First-principles data

| Formula | Symmetry | lab value | Theory | Remark | Result |
|---|---|---|---|---|---|
| Mn2FeAl | Pmmm, #47 | - | DFT (r2SCAN) | - | Im ε_inter at ħω = 3 eV 14; Im ε_inter at ħω = 5 eV 7.4 |
| LiInAs | P-3m1 | - | r2SCAN shifted to the HSE06 gap | - | long-wavelength refractive index 3.32; optical permittivity ε_opt 11.0; refractive index at 589 nm 3.83; Δn (long-wavelength limit) 0.274; optical anisotropy Δn (589 nm) 0.072; direct-transition absorption onset at α = 1 × 10⁴ cm⁻¹ 0.70 eV |
| Pb9TiO11 | P4, #75 | - | r2SCAN+rVV10 | - | bulk modulus under hydrostatic loading 16.7 GPa |
| Ca2ZnSn | P21/m | - | DFT (r2SCAN) | - | Ca 3d projected DOS at the Fermi level (states/eV per Ca atom) 0.050; Zn 3d projected DOS at the Fermi level (states/eV per Zn atom) 0.001; Sn 5s projected DOS at the Fermi level (states/eV per Sn atom) 0.001; Sn 5p projected DOS at the Fermi level (states/eV per Sn atom) 0.081 |
| AgGa2Te4 | P-42m, #111 | - | r2SCAN+rVV10 | - | Fermi-level DOS including spin-orbit effects 0.42 per eV per atom |
| Ti2Nb5Mo | I4/mmm, #139 | - | DFT (r2SCAN) | - | magnitude of C_Q(Mo) 0.654 MHz; highest ν_NQR(Mo) 0.196 MHz |
| LaPd4CuIn2 | R-3m, #166 | - | DFT (r2SCAN) | metallic, and in good metals electrons carry most of the heat | Pugh's ratio B/G 6.74; longitudinal sound velocity 3.62 km s⁻¹; shear sound velocity 1.27 km s⁻¹; v_m 1.45 km s⁻¹; Debye temperature 161 K; minimal lattice thermal conductivity (k_min) 0.48 W m⁻¹ K⁻¹ |
| BaPt2Al | Pmmn | - | DFT (r2SCAN) | - | optical dielectric constant (real part, 633 nm) -4.4; imaginary permittivity ε″ at 633 nm 16 |
| Sr2YPt4In3 | P-4m2 | - | DFT (r2SCAN) | - | heat of formation -0.87 eV per atom |
| lanthanum yttrium oxide | C2, #5 | - | r2SCAN with spin–orbit coupling | - | hole-band spin splitting 0.00 meV; valence-band spin-splitting coefficient α 0.09 eV Å; spin splitting Δ_CB 0.00 meV |
| CaZrFe4Si4 | P4/mmm | - | DFT (r2SCAN) | - | optical dielectric constant (real part, 633 nm) -0.22; imaginary permittivity ε″ at 633 nm 16 |
| Li3GdSb2 | P-3m1, #164 | - | DFT (r2SCAN) | - | heat of formation -0.96 eV per atom |
| C13H14N4OS | P21, #4 | - | r2SCAN+rVV10 shifted to the HSE06 gap | - | direct-transition absorption onset at α = 1 × 10⁴ cm⁻¹ 3.85 eV; calculated absorption onset relative to the band gap 0.04 eV; direct-transition absorption onset at α = 10 × 10⁴ cm⁻¹ 3.87 eV; coefficient of direct absorption for 589 nm light 0.00 per μm; theoretical maximum power conversion efficiency of a 0.5 μm thick solar cell from direct absorption 0.2 % |
| Cs2NdNpO6 | Fm-3m, #225 | - | DFT (r2SCAN) | - | E(VB) − E(VB−1) 0.00 eV |
| C10H10F3NO7 | P-1 | - | r2SCAN+rVV10 shifted to the HSE06 gap | - | direct-transition absorption onset at α = 1 × 10⁴ cm⁻¹ 6.33 eV; calculated absorption onset relative to the band gap 0.01 eV; direct-transition absorption onset at α = 10 × 10⁴ cm⁻¹ 6.74 eV; coefficient of direct absorption for 589 nm light 0.00 per μm; theoretical maximum power conversion efficiency of a 0.5 μm thick solar cell from direct absorption 0.0 % |
| Hf3Zr3AlSb2 | P-62m, #189 | - | DFT (r2SCAN) | - | V_zz(Hf) -5.55 ×10²¹ V/m²; asymmetry parameter of the electric field gradient at Hf 0.36; magnitude of C_Q(Hf) 452 MHz; highest ν_NQR(Hf) 95.6 MHz; V_zz(Zr) -8.15 ×10²¹ V/m²; asymmetry parameter of the electric field gradient at Zr 0.41 |
| Ba20PtRu11O48 | Pm | - | DFT (r2SCAN) | - | electron m* (∥ b) 5.1 m_e |
| NbFe2Ru | F-43m | - | DFT (r2SCAN) | - | bulk modulus K 211 GPa |
| Zr3Co2RhGa3 | P-62m, #189 | - | DFT (r2SCAN) | - | heat of formation -0.65 eV per atom |
| Zr4VFe5 | P4/mmm, #123 | - | DFT (r2SCAN) | - | volume 15.8 Å³/atom |
| Ag2HfF6 | P42/mnm | - | DFT (r2SCAN) | - | E_hull 49 meV/atom; crystal binding energy relative to isolated atoms 4.70 eV per atom; mass per unit volume 5.62 g cm⁻³; DFT+SOC formation energy -2.760 eV per atom |
| SrFe2Rh3 | P6/mmm, #191 | - | DFT (r2SCAN) | - | magnetization 0.90 T; P(E_F) 21 % |
| Rb7NbAs4 | Pmn21, #31 | volume 36.18 Å³/atom (diffraction) | r2SCAN+rVV10 | - | volume 35.4 Å³/atom |
| Ti4V2In3C3 | C2/c, #15 | - | DFT (r2SCAN) | - | volume 14.4 Å³/atom |